Calculated properties

Compound & Space group & expt. & Theory & Volume [Å³ per atom] \\
\hline
Cd4S2SeTe & Pm & - & Stillinger-Weber (force field) & 27.6 \\
C40 HfSn2 & - & - & PBEsol & 21.8 \\
silica (SiO2) & P6_422 & volume 13.23 Å³/atom (diffraction) & PBE & 14.0 \\
Al2Ga2Sr & I4/mmm & - & PBE & 21.7 \\
HfS2Se2Sn & P2/m & - & PBE+D3(BJ) & 23.6 \\
MgO4Zn3 & Pm & - & WC & 11.9 \\
NiRuSi4 & P4/mmm & - & PBEsol & 13.9 \\
Ca3MgO4 & Pm-3m & - & PBEsol & 12.7 \\
hcp silver & P6_3/mmc & volume 17.81 Å³/atom (diffraction) & PET-OMAD-S (machine-learned potential) & 16.6 \\
LaSc3 & Pm-3m & - & MACE-MPA-0 (machine-learned potential) & 27.7 \\
Fe2Ni3 & C2/m & - & EAM (force field) & 10.6 \\
Pt6SiTa2 & P-6 & - & PBEsol & 15.3 \\
L10 NiPt & P4/mmm & - & CHGNet 0.3.0 (machine-learned potential) & 13.3 \\
GeN4SiSn & P2_1/m & - & MACE-MPA-0+D3(BJ) (machine-learned potential) & 13.1 \\
Hg3MgS3Se & Pm & - & LDA & 25.0 \\
IrSbTe & Pca2_1 & - & PET-OMAD-S+D3(BJ) (machine-learned potential) & 21.3 \\